Computed values

LaYAl2O6 (P4/mmm) by GGA-PBEsol -> formation energy -3.4 eV/atom
TaMoS2Se2 (P-6m2) by DFT-LDA -> density of states within about 0.2 eV of the Fermi level 0.449 states/eV per atom
PrAu2Cd (Fm-3m), +0.75% biaxial strain in the (001) plane by r²SCAN (remark: not the ground state) -> theoretical band gap 0.0 eV
CoGe2 (cobalt digermanide) (Cmce), +0.5% equibiaxial strain in (001) by GGA-PBE -> density of states within about 0.4 eV of the Fermi level 0.410 states/eV per atom
ordered GeS0.2Te0.8 (Cm) by r²SCAN -> lattice constant a 7.737 Å, lattice constant b 4.122 Å, lattice constant c 16.80 Å, density 5.643 g/cm³, mean distance to the nearest neighbour 2.703 Å, β of the conventional cell 95.81 °
ordered MoS1.5Se0.5 (P3m1) by optB88-vdW -> volume 19 Å³/atom
trigonal Te (P3221) by rev-vdW-DF2 (remark: without LO-TO splitting) -> highest zone-center phonon 122 cm-1 [experimental value: highest zone-centre phonon = 141 cm⁻¹ (Raman at room temperature)]
NbBSn2 (R3m) by GGA-PBEsol -> formation energy 0.1 eV/atom
ordered Si0.25Ge0.75C (P-43m), +2% [001] uniaxial strain by PBE0@PBE -> theoretical smallest direct gap 2.998 eV
HfSi3C4 (P3m1), P = 10 GPa by r²SCAN (remark: doubtful) -> electron effective mass 0.83 m_e
HfW2MoN4 (P-3m1), -1.5% equibiaxial strain in (10-10) by r²SCAN -> density of states within about 0.2 eV of the Fermi level 0.333 states/eV per atom, energy relative to the unstrained cell 10.99 meV/atom, mean in-plane stress, positive in tension -11.07 GPa
TaO2F (tantalum dioxyfluoride) (P4_2/mmc), -1.5% equibiaxial strain in (001) by HSE06@PBE -> theoretical band gap 3.9 eV [experimental value: unstrained TaO2F (Pm-3m): optical gap = 4.1 eV (powder, diffuse reflectance)]
ordered GaP0.5Sb0.5 (P-4m2), +1% equibiaxial strain in (001) by PET-MAD-S 1.6 (machine-learned potential) -> volume 25 Å³/atom
ordered Hf0.5Ti0.5GeSi (F222), -2% [100] uniaxial strain by GGA-PBEsol -> volume 15 Å³/atom
La2BiAlO6 (P4/mmm), at 3 GPa by GGA-PBEsol -> lattice constant a 4.127 Å, lattice constant c 7.999 Å, density 7.431 g/cm³, mean distance to the nearest neighbour 2.101 Å, mean distance from the Bi site to its 6 nearest neighbours 2.122 Å
MnPtNi6 (Fm-3m), -1.2% biaxial strain in the (111) plane by GGA-PBEsol -> magnetic moment 0.9 μB/atom